We ran DFT-PBEsol on CaAg5 (No. 216) and found that its density is 8.34 g/cm3, its energy above the lowest-energy combination of other phases is 15 meV/atom and its DOS at the Fermi level is 0.40 per eV per atom.

We ran DFT-PBEsol on YZrTiN3 (P3m1) and found that its net magnetization is 0.00 μB/atom.

We ran DFT-r2SCAN on NaVO3(01-15) (No. 161) and found that its surface energy σ is 0.58 J/m^2.

When CrVO4 (Cc) is calculated with r²SCAN+U with independent particles and r²SCAN+U's gap, where absorption reaches 1 per μm (remark: by direct transitions alone, 0.23 eV above the indirect gap), the photon energy at α = 1 × 10⁴ cm⁻¹ is 1.14 eV.

When KSnSb (No. 186) is calculated with DFT-HSE06, the computed Eg (direct) is 0.79 eV, the density is 4.20 g/cm3 and the energy above the lowest-energy combination of other phases is -37 meV/atom.

When CaI2 (P-3m1) is calculated with r²SCAN+rVV10, the B0 is 14 GPa.

We ran r²SCAN+U+rVV10 on Cu(BF4)F (P21/c) and found that its G-modulus is 15 GPa and its Young modulus is 36 GPa.

When CsRbHfO3 (No. 15) is calculated with DFT-r2SCAN, the net magnetization is 0.00 μB/atom.

We ran r²SCAN+rVV10 on TmTh2Pt2AgSn3 (No. 38) (remark: 4f moments left out) and found that its net magnetization is 0.00 μB/atom.

We ran DFT-r2SCAN on BeZrN2(11-21) (No. 156) and found that its surface energy σ is 1.53 J/m^2.

When Cd2GeSiP4 (No. 82) is calculated with DFT-HSE06, the computed Eg (direct) is 2.09 eV, the computed SOC-corrected band gap is 2.08 eV, the density is 4.27 g/cm3 and the energy above the lowest-energy combination of other phases is 0 meV/atom.

We ran DFT-r2SCAN on TcMn3Si4 (No. 146) and found that its G-modulus is 104 GPa and its Young modulus is 259 GPa.

We ran r²SCAN+rVV10 on LiIn3AlP3TeS(0 0 1) (No. 44) (remark: may be polar) and found that its surface energy σ is 0.79 J/m^2.

We ran DFT-r2SCAN on InAlO3 (Pnma) and found that its lattice thermal conductivity κa at 300 K from r2SCAN BTE calculations is 10.26 W/(m K), its lattice thermal cond. κ_latt ∥ b (T = 300 K, r2SCAN, Boltzmann eq.) is 21.19 W/(m K), its c-axis lattice thermal conductivity at 300 K from the Boltzmann transport equation with r2SCAN is 12.67 W/(m K), its thermal-conductivity-weighted median phonon mean free path at 300 K from r2SCAN BTE calculations is 107.2 nm, its lattice contribution to the thermal conductivity at 300 K (directional average, single isotope per element, r2SCAN + BTE) is 14.73 W/(m K) and its Γ_4ph/Γ_total of heat-carrying phonons at 300 K (r2SCAN, BTE) is 3.3 %.

When Sb2OS2 (Pnma) (carriers: electrons) is calculated with HSE06 with spin-orbit coupling where it matters, over all directions, the me* is 0.57 m_e.

When Li2RhIr (No. 187) is calculated with r²SCAN+rVV10, the largest minus smallest principal plasma frequency is 8.02 eV.

When rhombohedral GeSe is calculated with DFT-HSE06, the valence-band Nv*K* at the HSE06 level is 13.3, the HSE06 hole effective mass along the lightest direction is 0.20 m_e, the HSE06-calculated hole mass mh along the highest-mass direction is 0.53 m_e, the HSE06 minimum direct VB1–VB2 splitting near the VBM is 2.18 eV, the assured HSE06 complexity factor for holes is 10.5 and the assured valence-band density of states effective mass at the HSE06 level is 1.26 m_e.

We ran DFT-HSE06 on YAlSi2O4N2 (C2/c) and found that its computed band-gap energy is 5.59 eV.

When As2TeS2 (No. 14) is calculated with HISS, the band gap calculated with HISS is 2.28 eV and the computed difference between the lowest direct and fundamental band gaps (E_dir − Eg) in HISS is 0.09 eV.

We ran DFT-HSE06 on Sr5Sb2O2 (No. 46) and found that its HSE06 conduction-band complexity factor is 2.3, its minimum eigenvalue of the electron effective mass tensor at the HSE06 level is 0.26 m_e, its HSE06 conduction-band effective mass in the heavy-mass direction is 1.75 m_e, its min[E_CB2(k) − E_CB1(k)] for k near the CBM (HSE06) is 0.02 eV, its assured electron complexity factor (HSE06) is 2.3 and its assured HSE06 electron DOS effective mass is 0.67 m_e.

We ran r²SCAN+U on BaNd2CuO5 (No. 62) and found that its cell volume per atom is 15.0 Å^3/atom. In experiments on BaNd2CuO5 (P4/mbm), the volume is 14.52 Å³/atom (diffraction).

We ran DFT-HSE06 on Rh5Ir3O12 (R3) and found that its computed Eg (direct) is 2.20 eV.

We ran lattice dynamics at Γ (perturbation theory in HSE06+D3, with r²SCAN's k-mesh correction) on Bi2Se3 (No. 166) and found that its lowest optical phonon frequency at Γ is 44 cm-1 and its maximum phonon frequency ω_max at the Gamma point (no NAC) is 192 cm-1. In experiments on it, the highest zone-centre phonon is 172 cm⁻¹ (rhombohedral alpha, single crystal, Raman spectroscopy).

When AgGa5S8 (No. 111) is calculated with DFT-r2SCAN, the density is 3.88 g/cm3, the energy above the lowest-energy combination of other phases is 6 meV/atom and the E_coh is 3.66 eV per atom.

When WSe2(10-16) (No. 186) is calculated with r²SCAN+rVV10 (remark: may be polar), the surface energy σ is 1.18 J/m^2.

When fergusonite YNbO4 is calculated with HSEsol, the high-frequency dielectric constant is 4.31, the lowest optical phonon frequency at Γ is 142 cm-1, the maximum zone-center phonon frequency with LO-TO splitting is 872 cm-1, the static birefringence Δn(0) is 1.67 and the wavenumber of the lowest infrared-active vibration is 170 cm-1.

We ran DFT-r2SCAN on Zn4Si (No. 87) and found that its computed band-gap energy is 0.00 eV.

When MgCo2O4 (Fd-3m) (temperature: 300) is calculated with DFT-r2SCAN, the c-axis lattice thermal conductivity at 300 K from the Boltzmann transport equation with r2SCAN is 64.18 W/(m K) and the r2SCAN isotope effect P = (κ_pure − κ_nat)/κ_nat on the lattice thermal conductivity at 300 K is 1.2 %.

We ran DFT-r2SCAN on ZnHf2Zr3Ta2O16 (No. 2) and found that its cell volume per atom is 10.9 Å^3/atom.

We ran DFT-r2SCAN on Li3GeSb3Te7 (No. 146) and found that its net magnetization is 0.00 μB/atom.

When RbBaAsSe4 (No. 62) is calculated with DFT-HSE06, the computed band-gap energy is 1.90 eV.

We ran DFT-r2SCAN on TaW2 (No. 139) and found that its cell volume per atom is 16.5 Å^3/atom.